| compound | symmetry | measured | functional | remark | result |
|---|---|---|---|---|---|
| ZrNbGe$_{2}$Si$_{2}$ | C2 | - | MACE-MPA-0 (machine-learned potential) | - | shear modulus (Hill average) 101.7 GPa; Young's modulus (Hill average) 252.6 GPa; Poisson's ratio (Hill average) 0.241; longitudinal speed of sound in a polycrystal 6.761 km/s; transverse speed of sound in a polycrystal 3.947 km/s; elastic Debye temperature 513.6 K |
| LiLaAg$_{2}$ | P4/mmm | - | PET-OMAD-S (machine-learned potential) | - | shear modulus (Hill average) 15.13 GPa; Young's modulus (Hill average) 40.62 GPa; elastic constant C11 78.36 GPa; elastic constant C12 17.73 GPa; elastic constant C13 33.74 GPa; elastic constant C33 60.14 GPa |
| hexagonal germanium(IV) oxide | - | C11 = 68.1 GPa (single crystal, Brillouin scattering), C12 = 22 GPa (single crystal, Brillouin scattering), C13 = 32 GPa (single crystal, Brillouin scattering), C33 = 118 GPa (single crystal, Brillouin scattering); GeO2 (amorphous): shear modulus = 18.7 GPa (glass, listed for glass transition range), Young's modulus = 43.1 GPa | PET-OMat-S (machine-learned potential) | - | shear modulus (Hill average) 27.22 GPa; Young's modulus (Hill average) 65.90 GPa; elastic constant C11 60.79 GPa; elastic constant C12 19.02 GPa; elastic constant C13 23.63 GPa; elastic constant C33 96.30 GPa |
| α-Si3N4 | P31c | Young's modulus = 320 GPa (α, ceramic); Si3N4 (phase not stated): shear modulus = 123 GPa | PET-MAD-S 1.6 (machine-learned potential) | - | shear modulus (Hill average) 137.8 GPa; Young's modulus (Hill average) 343.3 GPa; elastic constant C11 407.4 GPa; elastic constant C12 134.4 GPa; elastic constant C13 122.3 GPa; elastic constant C33 449.0 GPa |
| W$_{2}$NbGe$_{2}$Si$_{4}$ | C2/m | - | PET-OMAD-S (machine-learned potential) | - | shear modulus (Hill average) 140.7 GPa; Young's modulus (Hill average) 337.3 GPa; Poisson's ratio (Hill average) 0.198; longitudinal speed of sound in a polycrystal 6.333 km/s; transverse speed of sound in a polycrystal 3.885 km/s; elastic Debye temperature 527.1 K |
| Sn$_{2}$CGe | R3m | - | SevenNet-0 (machine-learned potential) | doubtful: it relaxed to a cell whose proportions differ from the given one's by over 8% | shear modulus (Hill average) 17.27 GPa; Young's modulus (Hill average) 47.76 GPa; elastic constant C11 89.09 GPa; elastic constant C12 47.25 GPa; elastic constant C13 62.44 GPa; elastic constant C33 97.43 GPa |
| RbYCr$_{2}$O$_{6}$ | P4/mmm | - | PET-OMat-S (machine-learned potential) | - | shear modulus (Hill average) 59.19 GPa; Young's modulus (Hill average) 156.9 GPa; elastic constant C11 178.8 GPa; elastic constant C12 152.9 GPa; elastic constant C13 95.94 GPa; elastic constant C33 315.4 GPa |
| copper | Fm$\bar{3}$m | shear modulus = 46.4 GPa (annealed), Young's modulus = 124 GPa (wire), C11 = 176.2 GPa (fcc), C12 = 121 GPa (single crystal, 300 K), C44 = 75.4 GPa (cubic, single crystal, 298 K), Poisson's ratio = 0.33 (fcc, approximate) | CHGNet 0.3.0 (machine-learned potential) | - | shear modulus (Hill average) 31.10 GPa; Young's modulus (Hill average) 87.96 GPa; elastic constant C11 188.7 GPa; elastic constant C12 161.9 GPa; elastic constant C44 53.97 GPa; Poisson's ratio (Hill average) 0.414 |